YAlO3 in P3m1
functional: SCAN
average electron effective mass: 0.41 m_e

ZnBa2N2 in I4/mmm
functional: DFT-PBEsol
remark: doubtful
average electron effective mass: 0.93 m_e

Zn4TeSe3 in P-43m
functional: vdW-DF-cx
average electron effective mass: 0.09 m_e

CuAu-ordered GaInP2 in P-4m2, ε_biax = -1% in the (001) plane
functional: DFT-PBEsol
average electron effective mass: 0.08 m_e
expt.: GaInP2 (alloy, F-43m): electron mass 0.092 m_e (film, optically detected cyclotron resonance)